First-principles data

MnNi5 in P2/m by MEAM (force field) => cell volume per atom 11.2 Å³/atom
InSb-I by DFT-HSE06 => cell volume per atom 35.0 Å³/atom; vs experimental value: volume = 33.98 Å³/atom (diffraction)
Hf3SnO8 in Immm by DFT-r2SCAN => cell volume per atom 12.5 Å³/atom
Zn3Al2Se6 in R3 by DFT-r2SCAN => cell volume per atom 23.9 Å³/atom
SrPb$_{2}$Bi in P4/mmm, -0.8% biaxial strain in the (110) plane by DFT-PBEsol => cell volume per atom 30.3 Å³/atom
CdMg2Se3 in Immm by SG4 => cell volume per atom 20.9 Å³/atom
tetragonal LaVO$_{4}$ by PET-OMat-S (machine-learned potential) => cell volume per atom 15.6 Å³/atom; vs experimental value: LaVO4 (P21/c): volume = 13.91 Å³/atom (diffraction)
ordered Sc$_{0.5}$In$_{0.5}$N in I4$_{1}$/amd, at 2.5 GPa by DFT-r2SCAN => cell volume per atom 12.0 Å³/atom
MgHfIrGa in F$\bar{4}$3m by DFT-PBEsol => cell volume per atom 15.9 Å³/atom
V$_{3}$B$_{2}$ in P4/mbm by r²SCAN+SOC => cell volume per atom 9.8 Å³/atom; vs experimental value: volume = 10.02 Å³/atom (diffraction)
15R-ZnS, +4.5% biaxial strain in the (0001) plane by DFT-PBEsol => cell volume per atom 20.4 Å³/atom; vs experimental value: unstrained ZnS (15-layer polytype, R3m): volume = 19.85 Å³/atom (diffraction)
BaAgSn in P6$_{3}$/mmc by rev-vdW-DF2 => cell volume per atom 33.0 Å³/atom
FeCo4Ga3 in P4/mmm by DFT-HSE06 (remark: doubtful) => cell volume per atom 12.0 Å³/atom
SrCaSn$_{3}$O$_{8}$ in Cm by MACE-MPA-0 (machine-learned potential) => cell volume per atom 14.9 Å³/atom
YScIn$_{2}$N$_{4}$ in P$\bar{4}$2m by DFT-r2SCAN => cell volume per atom 15.9 Å³/atom
Be$_{5}$Pd in F$\bar{4}$3m by MACE-MPA-0 (machine-learned potential) => cell volume per atom 8.9 Å³/atom
Pd$_{3}$Ag in C2/m by PET-OMAD-S (machine-learned potential) => cell volume per atom 15.0 Å³/atom
ordered CuS$_{0.5}$Te$_{0.5}$ in P$\bar{4}$m2, +1.6% biaxial strain in the (100) plane by r²SCAN-L => cell volume per atom 21.2 Å³/atom
AcHgO$_{6}$I in P312, +2% biaxial strain in the (10-10) plane by DFT-PBEsol => cell volume per atom 15.8 Å³/atom
Cd3ZnS4 in P3m1 by DFT (LDA) => cell volume per atom 22.9 Å³/atom
inverse perovskite Ti$_{3}$InN by DFT (LDA) => cell volume per atom 13.9 Å³/atom
Zn$_{3}$Al in I4/mmm by MS2 => cell volume per atom 14.6 Å³/atom
Hf$_{2}$Mn$_{3}$Ga in R$\bar{3}$m, -0.5% biaxial strain in the (0001) plane by PET-OMat-S (machine-learned potential) => cell volume per atom 14.5 Å³/atom
YNiHgSn$_{2}$ in I$\bar{4}$m2 by DFT (LDA) => cell volume per atom 21.0 Å³/atom